GFN1-xTB (tight binding) run on B4P2AsSb in Amm2 finished: directionally averaged hole effective mass (harmonic mean) = 0.199 m_0, GH = 113.6 GPa, Young's modulus (Voigt–Reuss–Hill average) = 270.7 GPa, Poisson's ratio from the Hill-averaged bulk and shear moduli = 0.191, theoretical Vickers hardness (Hv, empirical model) = 17.16 GPa
DFT-PBEsol run on Ce2O2Te in P-3m1 finished: lowest Γ-point phonon frequency excluding acoustic modes (imaginary reported as negative) = 106.0 cm⁻¹
PET-OMAD-S (machine-learned potential) run on tetragonal AuK2H5 in I4mm finished: lowest Γ-point phonon frequency excluding acoustic modes (imaginary reported as negative) = 33.10 cm⁻¹
DFT-PBEsol run on tetragonal Zn2RuSc2 in I4/mmm finished: lowest Γ-point phonon frequency excluding acoustic modes (imaginary reported as negative) = 114.0 cm⁻¹
DFT-HSE06 run on orthorhombic PtRhHf in Imm2 (remark: doubtful: it relaxed to a cell whose proportions differ from the given one's by over 8%) finished: theoretical energy band gap = 0.00 eV
DFT-PBEsol run on monoclinic Sr6Se3TeS2 in C2/m (remark: doubtful) finished: electron band mass = 0.38 m_0
GFN1-xTB (tight binding) run on tetragonal MgAg2I4 in P-42m finished: theoretical lowest direct bandgap = 2.696 eV
PET-OMAD-S (machine-learned potential) run on Nb2Cu in P4/nmm finished: cell volume per atom = 15.7 Å³ per atom
HSE06+D3(BJ) run on trigonal PtSn2Zr2S10 in P-3m1, under 1.5 GPa finished: theoretical lowest direct bandgap = 1.768 eV
DFT-r2SCAN run on monoclinic AuRb3KICl2 in Pm finished: largest normal-mode wavenumber at the simulation cell's Brillouin-zone center = 130.9 cm⁻¹, E_mix (ref. Rb4AuICl2 and K4AuICl2, both P2/m) = 1.428 meV per atom
rVV10 run on CuBrCl in P21/m finished: theoretical energy band gap = 0.00 eV
DFT-r2SCAN run on RbNaGa2Si2 in P4mm finished: cell volume per atom = 25.2 Å³ per atom
DFT-HSE06 run on Sr2GeO4 in I4/mmm, +0.5% biaxial strain in the (001) plane finished: theoretical lowest direct bandgap = 4.911 eV
BEEF-vdW run on orthorhombic Rh3AsP in I212121, (100) in-plane biaxial strain of +1.6% finished: density of states N(E) averaged over approximately EF ± 0.2 eV = 0.533 states/eV per atom, ΔE vs. the undeformed cell = 6.309 meV per atom, avg. in-plane stress (+ = tension) = 4.325 GPa
DFT-PBEsol run on monoclinic Ni2Pt3 in C2/m finished: density of states N(E) averaged over approximately EF ± 0.2 eV = 1.580 states/eV per atom, spin polarization near the Fermi level = -35.49 %, maximum local spin moment = 0.678 Bohr magnetons
DFT (LDA) run on hexagonal GaRuY in P-6m2 finished: cell volume per atom = 18.4 Å³ per atom
PET-OMat-S (machine-learned potential) run on cubic Sr2Si in Fm-3m finished: cell volume per atom = 37.0 Å³ per atom [lab value: Sr2Si (Pnma): volume = 33.35 Å³/atom (diffraction)]
DFT (LDA) run on rhombohedral PbGe3 in R3m finished: bulk elastic modulus = 57 GPa
DFT-PBEsol run on tetragonal ZrHgAg2Te4 in I-42m finished: second-order elastic constant C33 = 52.83 GPa, second-order elastic constant C44 = 7.37 GPa, Poisson's ratio from the Hill-averaged bulk and shear moduli = 0.433, isotropic aggregate VP = 2.916 km/s, polycrystalline transverse sound velocity = 1.005 km/s, elastic-constant Debye temperature TD = 106.4 K
DFT-HSE06 run on In2GaAlSb3As in P1 finished: theoretical energy band gap = 0.77 eV
DFT-HSE06 run on BaSnN2 in I-42d finished: theoretical energy band gap = 2.61 eV
MACE-MPA-0 (machine-learned potential) run on rhombohedral CsBr3 in R-3m finished: formation energy from the elements = -1.15 eV atom⁻¹ [lab value: CsBr3 (Pnma): formation enthalpy = -432.6 kJ/mol (298.15 K, National Bureau of Standards evaluation of measurements)]
r2SCAN+D3(BJ) run on trigonal V2HfSrO8 in P-3m1 (remark: without LO-TO splitting) finished: maximum zone-center phonon frequency (no LO-TO splitting) = 993 cm⁻¹
DFT-HSE06 run on tetragonal Rh2FeTa in P4/mmm, at the lattice parameters of TaRuRh2 (remark: doubtful; without LO-TO splitting) finished: maximum zone-center phonon frequency (no LO-TO splitting) = 259 cm⁻¹